Simulation summary

| compound | symmetry | method | remark | bulk modulus [GPa] | measured |
|---|---|---|---|---|---|
| ordered Cd0.375Hg0.625S0.75Se0.25 | No. 156 | GGA-PBEsol | - | 58 | - |
| As2BaZr2 | No. 139 | PET-MAD-S 1.6 (machine-learned potential) | - | 54 | - |
| S4ScY3 | No. 221 | GGA-PBEsol | - | 104 | - |
| BaCa2Mg | No. 225 | GGA-PBEsol | - | 18 | - |
| Al4Co4TaTi | No. 65 | GGA-PBEsol | - | 167 | - |
| CdO2Sr | No. 166 | SevenNet-l3i5 (machine-learned potential) | - | 93 | - |
| Co2NiGe3 | C2/m | GGA-PBEsol | - | 147 | - |
| Sc6GaN7 | Immm | MACE-MPA-0 (machine-learned potential) | - | 194 | - |
| YNi3Cu2 | P6/mmm | HSE | - | 136 | - |
| ordered Cd0.5Hg0.25Zn0.25Te | No. 38 | Stillinger-Weber (force field) | - | 45 | - |
| KNbS2 | No. 187 | PET-MAD-S 1.6 (machine-learned potential) | - | 75 | - |
| MgLu2RhO6 | R-3 | SevenNet-l3i5 (machine-learned potential) | - | 116 | - |
| ordered MgGeP0.5Sb1.5 | No. 5 | PET-OMAD-S (machine-learned potential) | - | 46 | - |
| AsPSiSr | No. 24 | GGA-PBEsol | - | 54 | - |
| AlRu2Sc | No. 225 | LDA | - | 196 | - |
| GeNaP | No. 160 | GGA-PBEsol | - | 43 | - |
| BaCuFP | No. 129 | GGA-PBEsol | - | 70 | - |
| CaMoAsO6 | P312 | GGA-PBEsol | doubtful | 107 | - |
| BaC2MgO6 | No. 148 | GGA-PBEsol | - | 74 | BaC2MgO6 (R-3c): bulk modulus = 66.2 GPa (single crystal, single-crystal X-ray diffraction in a diamond-anvil cell) |
| YPdAgGe2 | I-4m2 | HSE | - | 109 | - |
| MgYPt4 | F-43m | HSE | - | 176 | - |
| HfMo4Ta | No. 65 | GGA-PBEsol | - | 230 | - |
| F6SnSr | No. 148 | PET-MAD-S 1.6 (machine-learned potential) | - | 51 | - |
| Pd2P4S11O | P2 | MACE-MPA-0 (machine-learned potential) | - | 23 | - |